monoclinic TiGeSi (C2/c) (+1.6% biaxial strain in the (001) plane) was studied in PBEsol, where its mean atomic volume equals 15 Å³ per atom.

Within rVV10, trigonal ordered Ge$_{0.5}$Si$_{0.5}$P (P3m1) is found to have a mean atomic volume of 24 Å³ per atom.

zinc-blende GaSb (F-43m) (at 4 GPa) was studied in PBEsol, where its mean atomic volume equals 27 Å³ per atom.

Within SevenNet-l3i5 (machine-learned potential), hcp gold (P6$_3$/mmc) (+0.5% biaxial strain in the (11-20) plane) is found to have a mean atomic volume of 18 Å³ per atom. Experiment gives unstrained Au (P63/mmc) a volume of 17.77 Å³/atom (diffraction).

Within LDA, rock salt chromium nitride (Fm$\bar{3}$m) (remark: not the ground state) is found to have a mean atomic volume of 8 Å³ per atom. In experiments on it, the volume is 8.92 Å³/atom (diffraction).

Within Stillinger-Weber (force field), Cd4S3Te (P3m1) (-2.4% biaxial strain in the (0001) plane) is found to have a mean atomic volume of 26 Å³ per atom.

monoclinic ordered InAs$_{0.625}$Sb$_{0.375}$ (Pm) (+3% biaxial strain in the (100) plane) was studied in PET-OMat-S (machine-learned potential), where its mean atomic volume equals 34 Å³ per atom.

Within SevenNet-l3i5 (machine-learned potential), ZrIr4Al (F-43m) is found to have a mean atomic volume of 17 Å³ per atom.

Within PBE, monoclinic TaTiRe$_2$ (P2/m) (-1.5% biaxial strain in the (001) plane) is found to have a mean atomic volume of 16 Å³ per atom.

rhombohedral H$_2$NbBiO$_6$ (R$\bar{3}$) was studied in PBEsol, where its mean atomic volume equals 9 Å³ per atom.

Within PBEsol, cubic Co (cobalt) (Fd$\bar{3}$m) is found to have a mean atomic volume of 11 Å³ per atom. In the lab, Co (Fm-3m) shows a volume of 11.13 Å³/atom (diffraction).

hexagonal ordered W$_2$Ga$_{0.5}$Al$_{0.5}$C (P$\bar{6}$m2) (+0.5% uniaxial strain along [0001]) was studied in PBEsol, where its mean atomic volume equals 13 Å³ per atom.

tetragonal ordered Ta$_{0.5}$Nb$_{0.5}$Ru (P4mm) (at 2 GPa) was studied in PBEsol, where its mean atomic volume equals 15 Å³ per atom.

Within PBEsol, tetragonal KLaRu$_2$O$_6$ (P4/mmm) (-3% biaxial strain in the (100) plane) is found to have a mean atomic volume of 11 Å³ per atom.

Within Tersoff (force field), monoclinic GeSi$_2$ (Cm) (-0.75% uniaxial strain along [001]) is found to have a mean atomic volume of 21 Å³ per atom.

hexagonal ZrSiO$_4$ (zirconium silicate) (P6$_3$mc) was studied in PBE, where its mean atomic volume equals 24 Å³ per atom. In experiments on ZrSiO4 (I41/amd), the volume is 10.91 Å³/atom (diffraction).

Within r2SCAN, hexagonal ordered Sn$_{0.25}$Ge$_{0.75}$ (P6$_3$mc) (+0.5% biaxial strain in the (0001) plane) is found to have a mean atomic volume of 26 Å³ per atom.

Within PBEsol, monoclinic InGaO$_3$ (Cm) (+1.2% biaxial strain in the (001) plane) is found to have a mean atomic volume of 12 Å³ per atom. When unstrained InGaO3 (P63/mmc) is measured, the volume is 11.42 Å³/atom (diffraction).

orthorhombic HfTa$_4$C$_5$ (tetratantalum hafnium pentacarbide) (Immm) was studied in PBE, where its mean atomic volume equals 11 Å³ per atom.

Within r2SCAN, Ag2Cu2SeTe (P4mm) is found to have a mean atomic volume of 19 Å³ per atom.

hcp magnesium (P6$_3$/mmc) (+2.25% uniaxial strain along [11-20]) was studied in EAM (force field), where its mean atomic volume equals 23 Å³ per atom. When unstrained Mg (P63/mmc) is measured, the volume is 23.79 Å³/atom (diffraction).

monoclinic ordered Zr$_{0.25}$Ti$_{0.75}$N (C2/m) (-1.5% uniaxial strain along [001]) was studied in GFN1-xTB (tight binding), where its mean atomic volume equals 9 Å³ per atom.

Within PBE, trigonal Sn$_2$CdSeTe$_2$ (P3m1) is found to have a mean atomic volume of 30 Å³ per atom.

Within SevenNet-0 (machine-learned potential), monoclinic GeSi$_2$N$_4$ (Pm) (at 5 GPa) is found to have a mean atomic volume of 11 Å³ per atom.

Within PET-OMAD-S (machine-learned potential), monoclinic AuCuSn$_2$ (C2/m) (-2% uniaxial strain along [001]) is found to have a mean atomic volume of 20 Å³ per atom.

rhombohedral CoZnO$_3$ (R$\bar{3}$) (-0.5% uniaxial strain along [0001]) was studied in PBEsol, where its mean atomic volume equals 9 Å³ per atom.

Within PET-OMat-S (machine-learned potential), LaSi2 (I4/mmm) is found to have a mean atomic volume of 26 Å³ per atom.

trigonal ordered InP$_{0.25}$Sb$_{0.75}$ (P3m1) (+1.6% biaxial strain in the (0001) plane) was studied in PET-OMAD-S (machine-learned potential), where its mean atomic volume equals 33 Å³ per atom.

Within PBE, tetragonal ordered Sn$_{0.125}$Ge$_{0.125}$Si$_{0.75}$ (P$\bar{4}$2m) is found to have a mean atomic volume of 22 Å³ per atom.

orthorhombic ZrW$_3$Si$_4$ (Pmm2) (+1% uniaxial strain along [010]) was studied in PBEsol, where its mean atomic volume equals 15 Å³ per atom.

Within MACE-MPA-0+D3(BJ) (machine-learned potential), rhombohedral LuGa$_2$AlO$_6$ (R3) is found to have a mean atomic volume of 10 Å³ per atom.

Sn2Pb3Si3 (R3m) (-1% biaxial strain in the (0001) plane) was studied in PBEsol, where its mean atomic volume equals 32 Å³ per atom.